crystal	symmetry	system	theory	remark	highest zone-center phonon frequency [cm⁻¹]	observed
BiSbTe3	-	2D form, biaxial in-plane strain ε = +1.5%	PBE+D3	without LO-TO splitting	161	-
W2S3Se	P-3m1	-	r2SCAN+rVV10	without LO-TO splitting	437	-
Ba2ZrSnO6	P4/mmm	-	SevenNet-l3i5 (machine-learned potential)	without LO-TO splitting	725	-
ferroelectric LN	R3c	-1.5% strain along [11-20], no Poisson relaxation	PET-OMAD-S (machine-learned potential)	without LO-TO splitting	869	unstrained LiNbO3 (R-3): highest zone-centre phonon 738 cm⁻¹ (powder, Raman scattering)
half-Heusler ScPtSb	F-43m	-	PET-OMat-S (machine-learned potential)	without LO-TO splitting	217	-
GeBiSbS4	I-4m2	-	PET-MAD-S 1.6 (machine-learned potential)	without LO-TO splitting	224	-
Cd4HgSe5	P6_3mc	-	MACE-MPA-0+D3(BJ) (machine-learned potential)	without LO-TO splitting	189	-
ruthenium diselenide	Pnnm	using the FeSe2 cell parameters	DFT (PBEsol)	without LO-TO splitting	356	-
Cs2LiBiBr6	Fm-3m	ε_[111] = -0.5%, uniaxial	DFT (PBEsol)	without LO-TO splitting	207	-
Sn4SSe7	C2	-	SevenNet-l3i5 (machine-learned potential)	without LO-TO splitting	309	-
In4PAs2Sb	Amm2	-	PET-OMat-S (machine-learned potential)	without LO-TO splitting	271	-
WMoS2Se2	P3m1	-2.4% biaxial strain parallel to (0001)	PBE+D3(BJ)	without LO-TO splitting	447	-
zinc-blende GaAs	F-43m	-2% biaxial strain in the (110) plane	Tersoff (force field)	without LO-TO splitting	361	unstrained GaAs (F-43m): highest zone-centre phonon 269.1 cm⁻¹ (polycrystal, 295 K, micro-Raman)
Li2SrSnS4	I-42m	-	r2SCAN meta-GGA	without LO-TO splitting	365	-
Ta3Al	Pm-3n	using the W3Al cell parameters	DFT (PBEsol)	without LO-TO splitting	356	-
galena (lead(II) sulfide)	-	under 1.5 GPa	DFT (PBE)	without LO-TO splitting	62	PbS (Fm-3m) at ambient pressure: highest zone-centre phonon 65.04 cm⁻¹ (300 K, zone-centre TO phonon)
Pb2SrF6	I4/mmm	-	SevenNet-0 (machine-learned potential)	without LO-TO splitting	388	-
HgZnSSe	R3m	ε_[0001] = -3.6%, uniaxial	r2SCAN meta-GGA	without LO-TO splitting	279	-
YAlGaN3	P3m1	-	PET-OMAD-S (machine-learned potential)	without LO-TO splitting	658	-
CuAsBr4	C2/m	under 0.5 GPa	PBE+D3(BJ)	without LO-TO splitting	223	-
SiGe	P3m1	under 2 GPa	Tersoff (force field)	without LO-TO splitting	530	Si0.5Ge0.5 (diamond-type random alloy, Fd-3m): highest zone-centre phonon 490 cm⁻¹ (film, 300 K, Raman scattering)
Ti6MgAlC2	P4/mmm	-	DFT (PBEsol)	without LO-TO splitting	687	-
cuprite copper(I) oxide	-	+0.75% biaxial strain parallel to (001)	PET-OMat-S (machine-learned potential)	without LO-TO splitting	620	unstrained Cu2O (cuprite, Pn-3m): highest zone-centre phonon 605 cm⁻¹ (single crystal, infrared reflectance with Kramers-Kronig transformation)
Cu2AsF	P-4m2	-	SevenNet-0 (machine-learned potential)	doubtful: it relaxed to a cell whose proportions differ from the given one's by over 8%; without LO-TO splitting	349	-
InSbSeTe2	R3m	-	DFT-LDA	without LO-TO splitting	177	-
V2Cl3Br3	-	2D form	PET-OMat-S (machine-learned potential)	without LO-TO splitting	316	-
RbLi2CuS2	P-6m2	-	SevenNet-0 (machine-learned potential)	without LO-TO splitting	311	-
HfTiSe4	-	2D form, using the HfZrSe4 cell parameters	PET-OMat-S (machine-learned potential)	without LO-TO splitting	242	-
Sr2SiCO6	R32	biaxially strained by +3% in the (0001) plane, cell otherwise fixed	PET-OMat-S (machine-learned potential)	without LO-TO splitting	1319	-
Al2Ta	P6/mmm	-	SevenNet-l3i5 (machine-learned potential)	without LO-TO splitting	402	-
GaAlAsSb	R3m	-2% biaxial strain parallel to (0001)	PET-MAD-S 1.6+D3(BJ) (machine-learned potential)	without LO-TO splitting	347	-
Sc5AlN6	P4/mmm	-	PET-OMat-S+D3(BJ) (machine-learned potential)	without LO-TO splitting	777	-